{"formula": "zinc thiogallate (ZnGa2S4)", "sg": "I-4", "case": "in the unit cell of ZnGa2Se4", "xc": "LDA", "average electron effective mass [m₀]": 0.19}
{"formula": "rock-salt europium monoxide", "case": "[111] axis strained uniaxially by -1%", "xc": "LAK", "Fermi-surface average of v_F [10⁵ m/s]": 1.380, "largest atomic spin magnetic moment [μ_B]": 6.474, "strain energy [meV atom⁻¹]": 0.869, "σ_uniaxial (tensile > 0) [GPa]": -1.340, "expt.": "unstrained EuO (rock salt, Fm-3m): ordered moment = 6.9 μB (for Eu)"}
{"formula": "Al1 Ga1 In4 N6", "sg": "Cm", "xc": "PET-OMAD-S (machine-learned potential)", "heat of formation [eV atom⁻¹]": -0.30}
{"formula": "In2PAs", "sg": "P-4m2", "case": "+1.5% biaxial strain in the (001) plane", "xc": "PBE", "strain energy [meV atom⁻¹]": 2.505, "avg. in-plane stress (+ = tension) [GPa]": 1.049}
{"formula": "O4 Ta1 V1", "sg": "Cmmm", "case": "ferromagnetic", "xc": "TPSS", "average DOS within approximately ±0.4 eV of the Fermi level [states/eV per atom]": 0.427, "spin polarization P close to the Fermi level [%]": 91.97, "largest atomic spin magnetic moment [μ_B]": 1.748}
{"formula": "barium manganite (BaMnO3)", "sg": "P6_3cm", "case": "[0001] axis strained uniaxially by -0.5%", "xc": "PBEsol", "largest atomic spin magnetic moment [μ_B]": 2.695, "strain energy [meV atom⁻¹]": 0.316, "σ_uniaxial (tensile > 0) [GPa]": -1.093, "expt.": "BaMnO3 (P63cm): ordered moment = 1.31 μB (for Mn, at 1.7 K, by neutron diffraction, on a powder)"}
{"formula": "Mg2ZrGeO6", "sg": "R3", "xc": "SevenNet-0 (machine-learned potential)", "remark": "without LO-TO splitting", "ω_max(Γ) [1/cm]": 649}
{"formula": "Ni1 Ru5 Ti4", "sg": "P4/mmm", "xc": "PBE", "net magnetic moment μ [μB per atom]": 0.14}